DFT results

## Mo₂Ba₃O₇ [I4/mmm]
DFT-PBEsol results
formation energy per atom: -2.54 eV/atom

## Cr₂CoO₄ spinel
rSCAN results
remark: doubtful: it includes the strain energy of another functional's geometry
formation energy per atom: -2.14 eV/atom
experiment: formation enthalpy -1437.5 kJ/mol, or -2.1284 eV/atom (298.15 K)

## AlLuSc₂O₆ [R3]
WC results
remark: doubtful: it includes the strain energy of another functional's geometry
formation energy per atom: -3.42 eV/atom

## Au2Sb [P4/nmm]
PET-OMat-S (machine-learned potential) results
formation energy per atom: 0.00 eV/atom

## Mo₂HfN₃ [C2/m], C2/m order with 33% unlike pairs
WC results
remark: doubtful: it includes the strain energy of another functional's geometry
formation energy per atom: -0.88 eV/atom

## TiKSSe [Pmm2]
DFT-PBEsol results
remark: doubtful: it includes the strain energy of another functional's geometry
formation energy per atom: -1.04 eV/atom

## ZnCa₄O₅ [I4/mmm]
DFT-PBEsol results
remark: doubtful: it includes the strain energy of another functional's geometry
formation energy per atom: -2.69 eV/atom

## NbCrAs₂Cl₂ [P-6m2]
DFT-r2SCAN results
remark: doubtful: it includes the strain energy of another functional's geometry
formation energy per atom: -0.45 eV/atom

## wurtzite InN
MS2 results
remark: doubtful: it includes the strain energy of another functional's geometry
formation energy per atom: 0.05 eV/atom
experiment: formation enthalpy -17.6 kJ/mol (wurtzite, 298 K)

## ordered In₀.₄Ga₀.₆P [R3m]
PW91 results
formation energy per atom: -0.32 eV/atom

## CoNiGeSi [P4mm]
SevenNet-0 (machine-learned potential) results
formation energy per atom: -0.33 eV/atom

## ordered Ge₀.₂₅Si₀.₇₅O₂ [P-4]
optB86b-vdW results
remark: doubtful: it includes the strain energy of another functional's geometry
formation energy per atom: -2.61 eV/atom

## Sc₂YN₃ [C2/m]
DFT (LDA) results
formation energy per atom: -2.45 eV/atom

## Sn₄PbS₅ [I4/mmm]
DFT-r2SCAN results
formation energy per atom: -0.45 eV/atom

## GaBNSb [R3m]
DFT (LDA) results
formation energy per atom: -0.15 eV/atom

## SnHgLi₂ [F-43m]
DFT-PBEsol results
formation energy per atom: -0.39 eV/atom

## VGaO₄ [Cmmm]
LAK results
remark: doubtful: it includes the strain energy of another functional's geometry
formation energy per atom: -2.34 eV/atom

## wurtzite AlN
PET-MAD-S 1.6 (machine-learned potential) results
remark: doubtful: it includes the strain energy of another functional's geometry
formation energy per atom: -1.64 eV/atom
experiment: formation enthalpy -1.65 eV/atom (298 K, Kubaschewski thermochemical tables)

## Zr₂CaSrO₆ [I-42m]
WC results
formation energy per atom: -3.49 eV/atom

## SnInAuO₄ [Pmc2₁]
SevenNet-l3i5 (machine-learned potential) results
formation energy per atom: -1.08 eV/atom

## RuBiO₃ [R3c]
vdW-DF-C09 results
formation energy per atom: -1.19 eV/atom

## Ga3Al5N8 [P3m1], P3m1 order with 12% unlike pairs
WC results
remark: doubtful: it includes the strain energy of another functional's geometry
formation energy per atom: -1.10 eV/atom

## PbSiGe₂ [P3m1]
DFT-r2SCAN results
remark: doubtful: it includes the strain energy of another functional's geometry
formation energy per atom: 0.25 eV/atom

## Nb₂Li₁₆N₈O [R-3]
DFT-PBE results
formation energy per atom: -0.93 eV/atom